## orthorhombic W₂MoGe₂Si₄ in Fmm2, No. 42
DFT (PBEsol) results
lattice parameter a: 4.583 Å
length of lattice vector b: 7.948 Å
unit cell dimension c: 13.73 Å
density ρ: 9.576 g/cm³
average nearest-neighbor distance: 2.603 Å
smallest first-neighbour distance of silicon: 2.583 Å

## tetragonal V₅Te₄ in I4/m, No. 87
r2SCAN meta-GGA results
remark: doubtful
lattice parameter a: 10.24 Å
unit cell dimension c: 3.954 Å
density ρ: 6.121 g/cm³
average nearest-neighbor distance: 2.805 Å
smallest first-neighbour distance of vanadium: 2.799 Å
largest V–ligand distance in the first coordination shell: 2.906 Å

## rhombohedral Pt₂NiSi₃ in R3m, No. 160, -1% biaxial strain in the (11-20) plane
r2SCAN meta-GGA results
lattice parameter a: 3.763 Å
unit cell dimension c: 22.13 Å
density ρ: 9.670 g/cm³
average nearest-neighbor distance: 2.366 Å
smallest first-neighbour distance of platinum: 2.338 Å
largest Pt–ligand distance in the first coordination shell: 2.691 Å

## monoclinic Cu₂Ga₂S₃Te in C2, No. 5
DFT (PBEsol) results
lattice parameter a: 12.10 Å
length of lattice vector b: 5.446 Å
unit cell dimension c: 5.468 Å
density ρ: 5.041 g/cm³
average nearest-neighbor distance: 2.317 Å
lattice parameter β (conventional cell): 116.3 degrees

## monoclinic PdAu₂In₆ in C2/m, No. 12, Immm order
r2SCAN meta-GGA results
lattice parameter a: 7.986 Å
length of lattice vector b: 13.77 Å
unit cell dimension c: 4.596 Å
density ρ: 9.536 g/cm³
average nearest-neighbor distance: 2.784 Å

## RhAu8 in I4/mmm, +3% uniaxial strain along [001]
r2SCAN meta-GGA results
lattice parameter a: 8.524 Å
unit cell dimension c: 4.260 Å
density ρ: 18.01 g/cm³
average nearest-neighbor distance: 2.808 Å
smallest first-neighbour distance of rhodium: 2.817 Å
largest Rh–ligand distance in the first coordination shell: 2.907 Å

## orthorhombic LaRhSi₂ in Cmcm, No. 63
r2SCAN meta-GGA results
lattice parameter a: 4.334 Å
length of lattice vector b: 16.96 Å
unit cell dimension c: 4.202 Å
density ρ: 6.408 g/cm³
average nearest-neighbor distance: 2.599 Å

## orthorhombic CO₂ in Pbcn, No. 60
HSE06+D3 results
lattice parameter a: 4.866 Å
length of lattice vector b: 6.424 Å
unit cell dimension c: 5.953 Å
density ρ: 1.571 g/cm³
average nearest-neighbor distance: 1.162 Å
measured: CO2 (cubic, Pa-3): density 1.56 g/cm³ (194 K)

## Ti3Co2Au3 in P-62m, at 8 GPa
r2SCAN meta-GGA results
lattice parameter a: 6.756 Å
unit cell dimension c: 2.899 Å
density ρ: 12.35 g/cm³
average nearest-neighbor distance: 2.547 Å
smallest first-neighbour distance of cobalt: 2.491 Å
largest Co–ligand distance in the first coordination shell: 2.899 Å

## In2PAs in Pm, +1.6% biaxial strain in the (001) plane
r2SCAN meta-GGA results
lattice parameter a: 7.472 Å
length of lattice vector b: 4.317 Å
unit cell dimension c: 10.30 Å
density ρ: 5.031 g/cm³
average nearest-neighbor distance: 2.591 Å
smallest first-neighbour distance of phosphorus: 2.566 Å

## CdAg3 in P63/mmc, +0.75% biaxial strain in the (0001) plane
r2SCAN meta-GGA results
lattice parameter a: 5.905 Å
unit cell dimension c: 4.793 Å
density ρ: 10.00 g/cm³
average nearest-neighbor distance: 2.933 Å
smallest first-neighbour distance of silver: 2.928 Å
largest Ag–ligand distance in the first coordination shell: 2.977 Å

## rhombohedral Zr₃Se₅Te in R3, No. 146
r2SCAN+D3(BJ) results
lattice parameter a: 6.616 Å
unit cell dimension c: 18.98 Å
density ρ: 5.514 g/cm³
average nearest-neighbor distance: 2.711 Å
smallest first-neighbour distance of tellurium: 2.901 Å
largest Te–ligand distance in the first coordination shell: 2.901 Å

## hexagonal LaYNi₄Ga₂ in P6̄m2, No. 187
DFT (PBEsol) results
lattice parameter a: 4.125 Å
unit cell dimension c: 9.093 Å
density ρ: 7.462 g/cm³
average nearest-neighbor distance: 2.512 Å

## Sc4AsS3 in I4/mmm
r2SCAN meta-GGA results
lattice parameter a: 5.292 Å
unit cell dimension c: 10.57 Å
density ρ: 3.936 g/cm³
average nearest-neighbor distance: 2.640 Å

## tetragonal W₈Pt in I4/mmm, No. 139, at 4 GPa
r2SCAN meta-GGA results
lattice parameter a: 9.404 Å
unit cell dimension c: 3.213 Å
density ρ: 19.47 g/cm³
average nearest-neighbor distance: 2.706 Å
smallest first-neighbour distance of tungsten: 2.669 Å
largest W–ligand distance in the first coordination shell: 3.213 Å

## monoclinic Cs₂K₂Zn₄Sb₃P in Cm, No. 8
HSE06 hybrid DFT results
lattice parameter a: 23.91 Å
length of lattice vector b: 4.460 Å
unit cell dimension c: 7.731 Å
density ρ: 4.263 g/cm³
average nearest-neighbor distance: 2.926 Å
lattice parameter β (conventional cell): 108.8 degrees

## Ta2O5 in C2/m, -1.5% biaxial strain in the (010) plane
HSE06 hybrid DFT results
lattice parameter a: 8.480 Å
length of lattice vector b: 6.766 Å
unit cell dimension c: 5.795 Å
density ρ: 5.912 g/cm³
average nearest-neighbor distance: 1.870 Å
smallest first-neighbour distance of tantalum: 1.849 Å
measured: unstrained Ta2O5 (orthorhombic): density 8 g/cm³

## hexagonal AuCN in P6mm, No. 183
HSE06+D3 results
lattice parameter a: 3.553 Å
unit cell dimension c: 5.070 Å
density ρ: 6.681 g/cm³
average nearest-neighbor distance: 1.414 Å
measured: a = 3.395, c = 5.08 Å (hexagonal), density 7.12 g/cm³ (hexagonal)

## SrAuAs in P-6m2
r2SCAN meta-GGA results
lattice parameter a: 4.480 Å
unit cell dimension c: 12.87 Å
density ρ: 8.004 g/cm³
average nearest-neighbor distance: 2.837 Å
smallest first-neighbour distance of strontium: 3.333 Å
largest Sr–ligand distance in the first coordination shell: 3.396 Å

## monoclinic Ca₄Bi₄O₈IBr₃ in Cm, No. 8, -1% biaxial strain in the (010) plane
r2SCAN meta-GGA results
lattice parameter a: 11.26 Å
length of lattice vector b: 11.28 Å
unit cell dimension c: 6.912 Å
density ρ: 6.153 g/cm³
average nearest-neighbor distance: 2.479 Å
smallest first-neighbour distance of calcium: 2.315 Å

## triclinic C₉H₅N in P1̄, No. 2
r2SCAN+D3(BJ) results
lattice parameter a: 3.759 Å
length of lattice vector b: 8.788 Å
unit cell dimension c: 10.18 Å
density ρ: 1.299 g/cm³
average nearest-neighbor distance: 1.148 Å
smallest first-neighbour distance of hydrogen: 1.081 Å

## orthorhombic GeSe₂ in Fdd2, No. 43, +2.4% biaxial strain in the (100) plane
r2SCAN meta-GGA results
lattice parameter a: 12.25 Å
length of lattice vector b: 24.45 Å
unit cell dimension c: 7.558 Å
density ρ: 4.059 g/cm³
average nearest-neighbor distance: 2.372 Å
smallest first-neighbour distance of selenium: 2.364 Å
measured: unstrained GeSe2 (layered, α-GeS2 type, P21/c): density 4.39 g/cm³

## Hg3TeSe2 in Cmc21, -1% uniaxial strain along [001]
r2SCAN meta-GGA results
lattice parameter a: 13.44 Å
length of lattice vector b: 7.747 Å
unit cell dimension c: 7.254 Å
density ρ: 7.803 g/cm³
average nearest-neighbor distance: 2.710 Å
smallest first-neighbour distance of selenium: 2.685 Å

## orthorhombic InBr in Cmcm, No. 63, -3% biaxial strain in the (010) plane
DFT (PBEsol) results
lattice parameter a: 4.333 Å
length of lattice vector b: 12.33 Å
unit cell dimension c: 4.345 Å
density ρ: 5.571 g/cm³
average nearest-neighbor distance: 3.026 Å
smallest first-neighbour distance of bromine: 3.026 Å
measured: InBr (Cmcm): a = 4.46, b = 12.39, c = 4.73 Å (diffraction, on the paper's own axes); unstrained InBr (orthorhombic, Cmcm): density 4.96 g/cm³